Simulation summary

compound & space group & case & method & result & lab value \\
\hline
Ge3Sn & P-4m2 & -1% biaxial strain in the (100) plane & rSCAN & average DOS within approximately ±0.2 eV of the Fermi level 0.028 states/eV per atom; E(ε) − E(0) 2.214 meV per atom; average in-plane stress (σ_xx + σ_yy)/2 (tensile > 0) -1.393 GPa & - \\
SnGeBi₂Te₅ & Cm & - & HSE06 & calculated E_gap 0.00 eV & - \\
CuInO₂ & P4mm & - & PBE & volume 13.2 A^3/atom & CuInO2 (R-3m): volume 13.60 Å³/atom (diffraction) \\
NbAl & Cmmm & - & PBE & average DOS within approximately ±0.2 eV of the Fermi level 0.479 states/eV per atom; Fermi velocity averaged over the Fermi surface 5.142 10⁵ m/s; G_VRH 70.13 GPa; polycrystalline Young's modulus (Hill) 181.3 GPa; Poisson's ratio from the Hill-averaged bulk and shear moduli 0.293; polycrystalline longitudinal sound velocity 6.359 km/s & - \\